Computed values

r²SCAN run on tetragonal V₇Ta (I4/mmm) finished: V/N = 13.9 Å³ per atom
rSCAN run on cubic LaP₂ (Fm-3m) finished: V/N = 26.6 Å³ per atom [lab value: LaP2 (Cc): volume 22.77 Å³/atom (diffraction)]
GGA-PBEsol run on CdAlPTe (R3m) finished: V/N = 26.3 Å³ per atom
GGA-PBEsol run on orthorhombic Ga₂InAgLa (Imm2) finished: V/N = 21.6 Å³ per atom
Stillinger-Weber (force field) run on rhombohedral Zn₂Cd₅S₆Se (R3m), -3% uniaxial strain along [0001] finished: V/N = 23.4 Å³ per atom
DFT-LDA run on tetragonal Ni₂W (I4/mmm) finished: V/N = 11.8 Å³ per atom
GGA-PBEsol run on TaOsAgO6 (P312), +1% biaxial strain in the (0001) plane finished: V/N = 12.5 Å³ per atom
EAM (force field) run on TiCo2Al2 (R3m), -3% uniaxial strain along [0001] (remark: doubtful: it relaxed to a cell whose proportions differ from the given one's by over 8%) finished: V/N = 14.4 Å³ per atom
r2SCAN-L run on HfCrPd6 (P4/mmm) finished: V/N = 15.6 Å³ per atom
MACE-MPA-0 (machine-learned potential) run on tetragonal AlCo₂AgTe₄ (I-42m) (remark: not the ground state) finished: V/N = 27.8 Å³ per atom
GGA-PBEsol run on tetragonal Sn₂GaZr (I4/mmm) finished: V/N = 21.0 Å³ per atom
r²SCAN run on monoclinic Ta₂ScLuO₈ (P2), +0.75% biaxial strain in the (100) plane finished: V/N = 12.2 Å³ per atom
r²SCAN run on cubic CdCu₄Zr (F-43m) finished: V/N = 14.3 Å³ per atom
GGA-PBEsol run on Mg6SnO8 (Fm-3m), +1.5% biaxial strain in the (001) plane finished: V/N = 10.6 Å³ per atom
HSE06+D3(BJ) run on C14H4Te12 (P-1), at 1.5 GPa finished: V/N = 18.0 Å³ per atom
PET-OMat-S (machine-learned potential) run on tetragonal Li₅PSe (P4/mmm) finished: V/N = 15.2 Å³ per atom
GGA-PBEsol run on tetragonal Al₅FeHf (P4/mmm) finished: V/N = 15.8 Å³ per atom
GGA-PBEsol run on monoclinic Al₆AsP₅ (Cm) finished: V/N = 20.9 Å³ per atom
PET-OMAD-S+D3(BJ) (machine-learned potential) run on C8H7BrO2 (P-1) finished: V/N = 10.0 Å³ per atom [lab value: volume 10.70 Å³/atom (173 K, diffraction)]
MACE-MPA-0 (machine-learned potential) run on rhombohedral ReLi₂O₃ (R-3c) (remark: not the ground state) finished: V/N = 9.3 Å³ per atom [lab value: ReLi2O3 (R3c): volume 8.79 Å³/atom (diffraction)]
r²SCAN run on orthorhombic MnK₂S₂ (Ibam), +1.5% uniaxial strain along [100] finished: V/N = 27.4 Å³ per atom [lab value: unstrained MnK2S2 (Ibam): volume 27.06 Å³/atom (diffraction)]
r²SCAN run on hexagonal AlIrLu (P-62m) finished: V/N = 18.2 Å³ per atom
HSE06+D3 run on rhombohedral CB₄Cl₆O (R3m), at 2 GPa finished: V/N = 19.4 Å³ per atom [lab value: CB4Cl6O (R3m) at ambient pressure: volume 22.69 Å³/atom (292 K, diffraction)]
r²SCAN run on trigonal BiIn₅Pd₂Ni₂ (P3m1) finished: V/N = 19.6 Å³ per atom
GGA-PBEsol run on monoclinic Ta₂CaO₆ (C2/m) finished: V/N = 13.7 Å³ per atom [lab value: Ta2CaO6 (Pnma): volume 12.41 Å³/atom (diffraction)]
r²SCAN run on tetragonal Al₄PbBaS₈ (P422), +3% biaxial strain in the (100) plane finished: V/N = 25.5 Å³ per atom
WC run on tetragonal SiTe₂ (I4/mcm), at 1.5 GPa finished: V/N = 24.3 Å³ per atom
r²SCAN run on trigonal Ti₂TaSi₃C₆ (P3m1) finished: V/N = 11.9 Å³ per atom
PET-OMat-S (machine-learned potential) run on tetragonal SnGa₃Ag₁₂ (P4/mmm) finished: V/N = 18.0 Å³ per atom
r²SCAN run on PbCdSn4S6 (P2/m) finished: V/N = 24.3 Å³ per atom
r²SCAN run on orthorhombic SnSiC₂ (Pmm2) finished: V/N = 15.8 Å³ per atom
r²SCAN run on cubic double perovskite NbYBa₂O₆ finished: V/N = 15.1 Å³ per atom [lab value: volume 14.99 Å³/atom (diffraction)]